{"compound": "Mg3HgSTe3", "space_group": "Pmm2", "system": "+1% uniaxial strain along [100]", "method": "LAK", "average electron effective mass [m0]": 0.22}
{"compound": "Cu2Al2S3Se", "space_group": "C2", "method": "PET-MAD-S 1.6+D3(BJ) (machine-learned potential)", "mean atomic volume [A^3/atom]": 19}
{"compound": "Ge5Si9", "space_group": "R3m", "system": "-1.5% biaxial strain in the (0001) plane", "method": "PBEsol", "cell length a [Å]": 3.837, "c-axis lattice parameter [Å]": 67.18, "D_calc [g/cm3]": 3.583, "average nearest-neighbour interatomic distance [Å]": 2.360, "minimum first-shell distance around Ge [Å]": 2.365, "longest Ge bond length in the first coordination shell [Å]": 2.399}
{"compound": "MgCdScGa3O8", "space_group": "R3m", "method": "WC", "remark": "doubtful: it includes the strain energy of another functional's geometry", "ΔHf [eV/atom]": -2.2}
{"compound": "WMoS3Se", "space_group": "Cm", "system": "-3% biaxial strain in the (100) plane", "method": "PBE+D3(BJ)", "calculated minimum direct band gap [eV]": 1.166}
{"compound": "Ge2Sc2S2Te3", "space_group": "Cm", "system": "at 6 GPa", "method": "PBEsol", "calculated minimum direct band gap [eV]": 0.207}
{"compound": "In4Se3S", "space_group": "Cm", "method": "r2SCAN+D3(BJ)", "D_calc [g/cm3]": 5.253, "average nearest-neighbour interatomic distance [Å]": 2.600, "cell length a [Å]": 16.90, "unit-cell parameter b [Å]": 3.985, "c-axis lattice parameter [Å]": 6.898, "conventional unit cell angle β [°]": 97.77}
{"compound": "BaSrRuO4", "space_group": "I4mm", "system": "-1.5% biaxial strain in the (001) plane", "method": "PBE", "electronic density of states near the Fermi level (within about 0.2 eV) [states/eV per atom]": 0.472, "ΔE vs. the undeformed cell [meV/atom]": 5.707, "mean in-plane normal stress in the tension-positive convention [GPa]": -4.115}
{"compound": "MoS2", "system": "sheet", "method": "HSE06", "electron affinity [eV]": 4.0}
{"compound": "rutile-type SiO2", "system": "-1.2% uniaxial strain along [110]", "method": "PBEsol", "remark": "without LO-TO splitting", "ω_max(Γ) [cm⁻¹]": 940, "experimental value": "unstrained SiO2 (P42/mnm): highest zone-centre phonon 966.2 cm⁻¹ (Raman)"}
{"compound": "MoCoSi", "space_group": "F-43m", "method": "PBEsol", "lowest optical phonon frequency at Γ (imaginary shown as negative) [cm⁻¹]": 274.2}
{"compound": "ThP2C", "space_group": "R-3m", "method": "PBEsol", "ΔHf [eV/atom]": -0.1}
{"compound": "V3Al", "space_group": "Pm-3n", "method": "PBEsol", "electronic density of states near the Fermi level (within about 0.2 eV) [states/eV per atom]": 1.899}
{"compound": "HfVTi2O8", "space_group": "P422", "method": "BLYP", "net spin moment [μ_B/atom]": 0.1}
{"compound": "elpasolite K2NaAlF6", "system": "+2% biaxial strain in the (110) plane", "method": "revPBE+D3(BJ)", "mean atomic volume [A^3/atom]": 14, "experimental value": "unstrained K2NaAlF6 (Fm-3m): volume 13.36 Å³/atom (diffraction)"}
{"compound": "Li3Co4O4F3", "space_group": "I4/mmm", "system": "-2% biaxial strain in the (001) plane", "method": "PBE", "maximum local spin moment [μ_B]": 2.429, "ΔE vs. the undeformed cell [meV/atom]": 4.880, "mean in-plane normal stress in the tension-positive convention [GPa]": -0.987}
{"compound": "Ta2W3", "space_group": "Fmmm", "system": "+1.2% biaxial strain in the (010) plane", "method": "PBEsol", "cell length a [Å]": 3.226, "unit-cell parameter b [Å]": 4.493, "c-axis lattice parameter [Å]": 22.79, "D_calc [g/cm3]": 18.36, "average nearest-neighbour interatomic distance [Å]": 2.750, "minimum first-shell distance around Ta [Å]": 2.766}
{"compound": "InS", "space_group": "P-6m2", "method": "PBE+D3(BJ)", "calculated VBM–CBM gap [eV]": 0.7, "experimental value": "InS (orthorhombic, Pnnm): band gap 1.9 eV"}
{"compound": "InScO3", "space_group": "R32", "method": "vdW-DF-cx", "average electron effective mass [m0]": 0.34}
{"compound": "Y2PdInSn4", "space_group": "P4/mmm", "method": "LDA", "electronic density of states near the Fermi level (within about 0.2 eV) [states/eV per atom]": 0.483}
{"compound": "MnFe3B4", "space_group": "Pm", "system": "-2% biaxial strain in the (001) plane", "method": "r²SCAN", "net spin moment [μ_B/atom]": 0.9}
{"compound": "ordered Ta0.5Nb0.5C", "space_group": "P-6m2", "method": "PBEsol", "cell length a [Å]": 3.026, "c-axis lattice parameter [Å]": 5.712, "D_calc [g/cm3]": 10.92, "average nearest-neighbour interatomic distance [Å]": 2.254, "minimum first-shell distance around C [Å]": 2.252, "longest C bond length in the first coordination shell [Å]": 2.261}
{"compound": "Bi2Te2Se", "system": "2D form", "method": "PBE", "remark": "doubtful", "E_vac − E_VBM [eV]": 5.4}
{"compound": "ordered Ga0.5Al0.5N", "space_group": "P3m1", "method": "PBE", "elastic modulus C33 [GPa]": 368.8, "elastic modulus C44 [GPa]": 96.93, "ν (Hill average)": 0.246, "Vickers hardness (empirical model) [GPa]": 16.93, "polycrystalline longitudinal elastic wave velocity vl [km/s]": 8.486, "S-wave velocity of the polycrystalline material [km/s]": 4.925}
{"compound": "InAl2N2As", "space_group": "Imm2", "method": "PET-OMAD-S (machine-learned potential)", "ΔHf [eV/atom]": -0.6}
{"compound": "Ni2InSn", "space_group": "Fm-3m", "method": "optB88-vdW", "ΔHf [eV/atom]": 0.0}
{"compound": "CsKNO8I", "space_group": "I-4m2", "method": "PBE", "mean atomic volume [A^3/atom]": 20}
{"compound": "CSi7", "space_group": "P-4m2", "method": "PBEsol", "remark": "doubtful", "elastic modulus C44 [GPa]": 80.46, "ν (Hill average)": 0.247, "Vickers hardness (empirical model) [GPa]": 9.745, "polycrystalline longitudinal elastic wave velocity vl [km/s]": 8.793, "S-wave velocity of the polycrystalline material [km/s]": 5.094, "Debye temperature (elastic) [K]": 649.4}
{"compound": "CoZnOS", "space_group": "P3m1", "method": "PBE", "electronic density of states near the Fermi level (within about 0.2 eV) [states/eV per atom]": 0.310, "mean magnitude of the group velocity on the Fermi surface [10⁵ m/s]": 1.648, "electron spin polarization in an energy window around EF [%]": -78.50, "maximum local spin moment [μ_B]": 2.559}
{"compound": "GaInAsBi", "space_group": "P3m1", "method": "PET-OMat-S (machine-learned potential)", "mean atomic volume [A^3/atom]": 32}
{"compound": "MoSSe", "system": "2D form, +3% biaxial strain in its plane", "method": "WC", "remark": "doubtful", "E_vac − E_VBM [eV]": 5.2}
{"compound": "Sc3TiN4", "space_group": "Pm-3m", "method": "PBEsol", "remark": "doubtful", "electronic density of states near the Fermi level (within about 0.2 eV) [states/eV per atom]": 0.160}